Calculated properties

At the TPSS level, cubic HfPdNiAl (space group F-43m) shows an energy of formation of -0.69 eV/atom.
At the OFR2 level, ZnAg2TiS4 (space group I-4) shows an energy of formation of -0.77 eV/atom.
According to hybrid DFT (HSE06), MgY2F8 (space group C2/m) has an energy of formation of -4.14 eV/atom.
According to DFT (r2SCAN), rhombohedral MgHg6Te7 (space group R3m) has an energy of formation of -0.32 eV/atom.
At the r2SCAN+SOC level, tetragonal CaPt3Si (space group I4mm) shows an energy of formation of -0.97 eV/atom.
According to r2SCAN+D3(BJ)-ATM, LaSc3O6 (space group R3) has an energy of formation of -3.83 eV/atom.
According to GAM, cubic Ta2CrRu (space group Fm-3m) has an energy of formation of -0.24 eV/atom.
According to DFT (r2SCAN), tetragonal ZnAs2 (space group I4_122) has an energy of formation of -0.15 eV/atom. When ZnAs2 (P21/c) is measured, the formation enthalpy is -73.61 kJ/mol (emf of a molten-salt cell).
According to DFT-PBEsol, trigonal Hf6CNO (space group P312) has an energy of formation of -1.27 eV/atom.
At the RPA@r2SCAN level, tetragonal CaMg2Au3 (space group P4/mmm) shows an energy of formation of -0.60 eV/atom.
According to DFT-PBEsol, tetragonal NbPt3 (space group P4/mmm) has an energy of formation of -0.45 eV/atom.
At the DFT-PBEsol level, trigonal In2GaAs3 (space group P3m1) shows an energy of formation of -0.21 eV/atom.
According to PET-OMAD-S (machine-learned potential), rhombohedral Hf2GaGe3 (space group R-3m) has an energy of formation of -0.10 eV/atom.
According to DFT (LDA), YRu2Ga2C (space group P4/mmm) (remark: doubtful: it includes the strain energy of another functional's geometry) has an energy of formation of -0.44 eV/atom.
According to DFT-PBEsol, RhPt2Ge2 (space group P-3m1) has an energy of formation of -0.30 eV/atom.
According to DFT-PBEsol, InGa2PSb2 (space group P3m1) has an energy of formation of -0.08 eV/atom.
At the optB86b-vdW level, tetragonal BaInN (space group P4/nmm) shows an energy of formation of -0.52 eV/atom.
According to N12, rhombohedral ZnCd3SeTe3 (space group R3m) has an energy of formation of -0.38 eV/atom.
At the BEEF-vdW level, tetragonal KGaTe2 (space group I4/mcm) shows an energy of formation of -0.73 eV/atom.
At the SCAN level, AgCuTlInSe4 (space group I-4) (remark: doubtful: it includes the strain energy of another functional's geometry) shows an energy of formation of -0.35 eV/atom.
At the DFT (LDA) level, tetragonal ordered MgGe0.5Sn0.5 (space group I4/mmm) shows an energy of formation of -0.13 eV/atom.
According to hybrid DFT (HSE06), hexagonal ZrPtGe (space group P-6m2) (remark: doubtful: it includes the strain energy of another functional's geometry) has an energy of formation of -1.09 eV/atom.
At the DFT (LDA) level, rhombohedral Sn5SSe3Te (space group R3m) shows an energy of formation of -0.37 eV/atom.
At the TPSS level, monoclinic Sc6AsP2S3 (space group C2/m) (remark: doubtful: it includes the strain energy of another functional's geometry) shows an energy of formation of -1.81 eV/atom.